We ran DFT (LDA) on NbMoS4 [Cm] and found that its V/N is 17 Å³ per atom. When Mg3HgSe2Te2 [Amm2] is calculated with DFT-HSE06, the V/N is 30 Å³ per atom. We ran DFT-PBEsol on the Ti-Ni compound TiNi2 [Fmmm] and found that its V/N is 12 Å³ per atom. We ran MACE-MPA-0 (machine-learned potential) on InAl2Sb3 (indium aluminum antimonide) [Cc] and found that its V/N is 32 Å³ per atom. We ran DFT-r2SCAN on the Co-Ni-Cu compound Co3NiCu10 [C2] and found that its V/N is 11 Å³ per atom. When CsKAcBiTe4 [P2/m] is calculated with revPBE0, the V/N is 43 Å³ per atom. When WVO4 (tungsten vanadium oxide) [I4_1md] is calculated with DFT-PBEsol, the V/N is 10 Å³ per atom. We ran PET-MAD-S 1.6 (machine-learned potential) on Cs3GaF6 (cesium gallium fluoride) [R-3] and found that its V/N is 21 Å³ per atom. As measured, Cs3GaF6 (Fm-3m) has a volume of 21.08 Å³/atom (diffraction). We ran MACE-MPA-0 (machine-learned potential) on NiV2S4 (nickel vanadium sulfide) [C2/m] and found that its V/N is 15 Å³ per atom. We ran DFT-PBEsol on ordered LaYAl1.5Ga0.5 [P-4m2] and found that its V/N is 24 Å³ per atom. We ran SevenNet-l3i5 (machine-learned potential) on the Mg-Cd-Ga compound MgCd7Ga [Fmm2] and found that its V/N is 22 Å³ per atom. When the Co-Pt-Al compound Co5PtAl8 [P2/m] is calculated with PET-OMat-S (machine-learned potential), the V/N is 13 Å³ per atom.